{"formula": "Mn3Mg2STe4", "sg": "R3m, rhombohedral", "xc": "LDA", "remark": "not the ground state", "maximum site-projected spin moment [μ_B]": 4.839}
{"formula": "EuSnSeTe", "sg": "R-3m, rhombohedral", "xc": "HISS", "maximum site-projected spin moment [μ_B]": 6.946}
{"formula": "AcCuF6", "sg": "C2/m, monoclinic", "case": "under 2.5 GPa", "xc": "SCAN+rVV10", "maximum site-projected spin moment [μ_B]": 1.208}
{"formula": "manganese(II) sulfide", "sg": "Cmc21, orthorhombic", "xc": "HSE06", "maximum site-projected spin moment [μ_B]": 4.327, "experiment": "MnS (α, Fm-3m): ordered moment 5 μB (for Mn, 4.2 K)"}
{"formula": "VCuNi", "sg": "P-6m2, hexagonal", "case": "lattice fixed to that of VPtNi", "xc": "LDA", "remark": "doubtful", "maximum site-projected spin moment [μ_B]": 0.000}
{"formula": "Ba2FeLi", "sg": "R3m, rhombohedral", "xc": "PBEsol", "maximum site-projected spin moment [μ_B]": 2.582}
{"formula": "CrAsSiO", "sg": "P4/nmm, tetragonal", "xc": "PBEsol", "remark": "doubtful: the result may have an error that comes from the set-up or the analysis", "maximum site-projected spin moment [μ_B]": 2.800}
{"formula": "SrCuF4", "sg": "I4/mcm, tetragonal", "xc": "HSE06", "maximum site-projected spin moment [μ_B]": 0.824}
{"formula": "CuBi2MnO6", "sg": "C2/m, monoclinic", "xc": "optB88-vdW", "remark": "not the ground state", "maximum site-projected spin moment [μ_B]": 2.622}
{"formula": "nickel(II) orthosilicate", "sg": "Fd-3m, cubic", "case": "under biaxial strain of +1.6% in the (110) plane", "xc": "PBEsol", "maximum site-projected spin moment [μ_B]": 1.581, "strain energy per atom [meV atom⁻¹]": 5.014, "average in-plane stress (σxx + σyy)/2 (tensile > 0) [GPa]": 5.398, "experiment": "unstrained Ni2SiO4 (Pnma): ordered moment 2.08 μB (for Ni, 2 K, neutron powder diffraction)"}
{"formula": "RbFeF6", "sg": "R-3m", "case": "on the lattice of RbRuF6", "xc": "MGGAC", "maximum site-projected spin moment [μ_B]": 2.497}
{"formula": "Sc3VO4Br4", "sg": "Fmm2, orthorhombic", "case": "under 3 GPa", "xc": "r²SCAN+D3(BJ)-ATM", "maximum site-projected spin moment [μ_B]": 1.628}